DFT results

tetragonal FeCo3P2 (P4mm, no. 99) by DFT (r2SCAN) -> ρ 7.42 g/cm^3, formation energy with respect to competing phases 77 meV per atom, cohesive energy of the solid 4.64 eV per atom, DOS(EF) 0.18 per eV per atom
tetragonal Ru2VGa (P4/mmm, no. 123) by DFT (r2SCAN) -> ratio of the DOS at EF to the average DOS on the emptier side 0.87, avg. density of states g(E) (emptier side) 0.54 per eV per atom
tetragonal Ba2TeF2 (I4/mmm, no. 139) by r2SCAN+rVV10 -> formation energy -3.4 eV per atom
LaAsS (Pnma) by DFT (r2SCAN) -> V/N 24 Å^3/atom
cubic Mg3Sb2 by r2SCAN+rVV10 -> formation energy -0.5 eV per atom [observed: Mg3Sb2 (P-3m1): formation enthalpy = -68.1 kcal/mol]
KAgO2 (C2/m) by DFT (r2SCAN) -> formation energy -0.8 eV per atom
orthorhombic U5O13 (Pbcm, no. 57) by r2SCAN+U -> bulk elastic modulus 146 GPa
orthorhombic KCoMnF7 (Imma, no. 74) by r2SCAN+U -> ferromagnetic stabilization energy relative to the lowest competing magnetic order 5 meV per magnetic atom
Co6Ga2Se7S2 (F222) by DFT (r2SCAN) -> formation energy with respect to competing phases 34 meV per atom
triclinic Lu2SCl4 (P-1, no. 2) by DFT-PBE -> net magnetization 0.0 μ_B/atom
cubic UPtSn (F-43m, no. 216) by DFT (r2SCAN) -> V/N 25 Å^3/atom [observed: volume = 24.14 Å³/atom (diffraction)]
trigonal GeO2 (P-3m1, no. 164) by DFT (r2SCAN) -> computed bandgap 4.2 eV [observed: GeO2 (amorphous): optical gap = 5.63 eV]
rhombohedral Ca2CoNi3 (R-3m, no. 166) by DFT (r2SCAN) -> net magnetization 0.4 μ_B/atom
hexagonal Y3Mn3Ga2Si (P-62m, no. 189) by DFT (r2SCAN) -> net magnetization 0.0 μ_B/atom
cubic K2CoCl6 (Fm-3m, no. 225) by DFT-PBE -> V/N 26 Å^3/atom
rhombohedral Mo2O3 (R-3c, no. 167) by r2SCAN+U+rVV10 -> largest site-resolved magnetic moment 1.68 μB, magnetisation μ0M 0.00 T